Simulation summary

| crystal | symmetry | case | functional | remark | result | lab value |
|---|---|---|---|---|---|---|
| cubic scandium nitride | Fm-3m, No. 225 | cell parameters taken from TiN | SevenNet-0 (machine-learned potential) | - | polycrystalline P-wave velocity 11.09 km/s; shear sound speed (polycrystalline) 5.158 km/s; Debye temperature from elastic constants 813.2 K | unstrained ScN (Fm-3m): Debye temperature 721 K |
| Mo2WS9 | P-3m1 | - | PET-MAD-S 1.6 (machine-learned potential) | - | V/N 25.4 A^3/atom | - |
| VSeTe | - | two-dimensional crystal | DFT (PBEsol) | - | lattice constant a 3.404 Å; average nearest-neighbor distance ⟨dNN⟩ 2.540 Å; distance between the outermost atomic planes 3.325 Å | - |
| PdAuBi8 | C222 | - | r2SCAN meta-GGA | - | longest Au bond length in the first coordination shell 3.140 Å | - |
| perovskite VRbF3 | - | - | RPBE | - | largest on-site spin moment 2.645 μB | - |
| Rb2KVO8 | I-42m | - | DFT (PBEsol) | - | min. optical phonon freq. at Γ (imag. as negative) 46.25 cm^-1 | - |
| orthorhombic MnNaAsO4 | Pnma, No. 62 | - | r2SCAN meta-GGA | not the ground state | largest on-site spin moment 4.188 μB | - |
| L10 NiFe | P4/mmm | +1% uniaxial strain along [100] | optB88-vdW | - | V/N 11.2 A^3/atom | unstrained NiFe (P4/mmm): volume 11.49 Å³/atom (diffraction) |